DFT results

Ge2SSe (space group R-3m)
functional: MACE-MPA-0 (machine-learned potential)
minimum optical phonon frequency ω_min at the Γ point (imaginary modes negative): -58.81 cm⁻¹

C3 Hf5 N3 Nb1 (space group P3m1, #156)
functional: MACE-MPA-0 (machine-learned potential)
minimum optical phonon frequency ω_min at the Γ point (imaginary modes negative): 63.45 cm⁻¹

CsCdBr3 (space group P63/mmc), +5.4% shear strain between [11-20] and [1-100]
functional: PBEsol
minimum optical phonon frequency ω_min at the Γ point (imaginary modes negative): 19.60 cm⁻¹
average ε∞: 3.571
orientationally averaged refractive index in the long-wavelength limit: 1.890
experiment: unstrained CsCdBr3 (P63/mmc): refractive index = 1.76 (at 1000 nm, quoted in a review table)

cubic HfO₂, external pressure of 4 GPa
functional: PBEsol
minimum optical phonon frequency ω_min at the Γ point (imaginary modes negative): 252.7 cm⁻¹
average ε∞: 5.221
experiment: HfO2 (phase not stated) at ambient pressure: electronic permittivity = 4 (from refractive index squared)